Task: estimate the GGA-PBE result for In substituting for Si (site 1 of 3) in TiSi3C4 in P3m1 (1 in 12).
Answer: a-axis lattice constant 3.170 Å, cell length c 10.57 Å, average distance from the impurity site to the 4 nearest atoms 2.155 Å and ΔV/V (per-atom volumes) 3.088 %

In the lab, HgS (P3221) shows a = 4.15, c = 9.5 Å (cinnabar).
Task: estimate the PBE+D3(BJ) result for cinnabar (HgS) in P3221.
Answer: a-axis lattice constant 4.167 Å and cell length c 9.518 Å

Q: What does r²SCAN give for a substitutional bismuth impurity at the tin site (Bi_Sn) in orthorhombic SnSi3CGe3 in Pmm2 (1 out of 4)?
A: The a-axis lattice constant is 3.822 Å, the unit cell dimension b is 7.706 Å, the cell length c is 5.312 Å, the average distance from the impurity site to the 4 nearest atoms is 2.654 Å and the ΔV/V (per-atom volumes) is 1.045 %.

When YCI (C2/m) is measured, a = 7.174, b = 3.866, c = 10.412 Å (diffraction structure determination, on the paper's own axes).
Q: What does PBE+D3(BJ) give for YCI in C2/m?
A: The a-axis lattice constant is 7.201 Å, the unit cell dimension b is 3.857 Å, the cell length c is 10.38 Å, the crystallographic density D_x is 5.257 g/cc, the average nearest-neighbor distance is 2.246 Å and the β (conventional cell) is 93.81 degrees.